[DFT (LDA)] MoSTe, free-standing 2D crystal: computed widest gap near the Fermi level = 1.044 eV, computed gap between filled and empty levels = 1.044 eV
[DFT-PBEsol] B1 YN: lattice constant a = 4.856 Å, density = 5.968 g/cm³, mean distance to the nearest neighbour = 2.428 Å, mean distance from Y to its 6 nearest neighbours = 2.428 Å [observed: a = 4.894 Å (diffraction), density 5.9 g/cm³]
[DFT-PBEsol] PbBi in Fm-3m, (001) slab, film thickness 9.6 Å: work function = 4.31 eV
[DFT-PBE] Sc2AlN3 in P-3m1, (10-10) surface, 10.8 Å film: electron affinity = 2.98 eV
[DFT-PBEsol] hcp Y: volume = 31.3 Å³/atom [observed: volume 33.01 Å³/atom (diffraction)]
[rev-vdW-DF2] GeSb2S2Te2 in R3m: lattice constant a = 4.069 Å, lattice constant c = 39.69 Å, density = 5.563 g/cm³, mean distance to the nearest neighbour = 2.811 Å, mean spacing of the layers = 13.23 Å
[DFT-PBEsol] Hf2CN in P4/mmm, B incorporated on the C sublattice, 12.5% B substitution: density of states within about 0.4 eV of the Fermi level = 0.206 states/eV per atom
[DFT-r2SCAN] ordered TaWGe0.5Si3.5 in Cm, Al incorporated on the Ge sublattice, sublattice concentration 1/4: density of states within about 0.4 eV of the Fermi level = 0.227 states/eV per atom